CdNa8Sb2O10 [P-1] was studied in DFT (r2SCAN), where its volume equals 12.2 Å³ per atom.

MnNiO3 [R3c] was studied in r2SCAN+U, where its volume equals 9.4 Å³ per atom.

Ti2MgCN2 [P-3m1] was studied in DFT (r2SCAN), where its formation energy equals -1.35 eV per atom.

Within HSEsol, rhombohedral KNbO3 [R3m] is found to have a net magnetic moment of 0.00 μB per atom.

Within r2SCAN+rVV10, Hg3Se2S [Cc] is found to have a bulk modulus of 56 GPa.

Within DFT (r2SCAN), CuMgTh [P-62m] is found to have a net magnetic moment of 0.00 μB per atom.

SnIn7CAs7S32 [P1] was studied in r2SCAN+rVV10, where its bulk modulus equals 24 GPa.

Within DFT (r2SCAN), PbO2 [R-3m] is found to have a volume of 13.6 Å³ per atom. When PbO2 (P42/mnm) is measured, the volume is 13.88 Å³/atom (diffraction).

Within r2SCAN+rVV10, SrPdS2O6 [P-1] is found to have a bulk modulus of 39 GPa.

W4ThBaSi4C2 [P4/mmm] was studied in DFT (r2SCAN), where its shear modulus equals 112 GPa and its Young's modulus equals 271 GPa.

Within DFT (r2SCAN), the Al2Cu3La (110) surface [Cmmm] is found to have a surface energy of 1.31 J/m².

Within r2SCAN+rVV10, SnTiPbO6 [P-1] is found to have a bulk modulus of 184 GPa.

Within r2SCAN+D4, the (011) surface of TaS5 [P21/m] (remark: perhaps lowered by a distortion) is found to have a surface energy of 0.17 J/m².

Co2MoTiSi2 [Pmn21] was studied in DFT (r2SCAN), where its shear modulus equals 130 GPa and its Young's modulus equals 329 GPa.

pyrochlore Tb2Ge2O7 was studied in DFT (r2SCAN), where its bulk modulus equals 218 GPa.

A neutral O vacancy in Zr2TeO7 [P21/c] (O-rich limit) was studied in DFT (r2SCAN), where its formation energy equals 1.60 eV.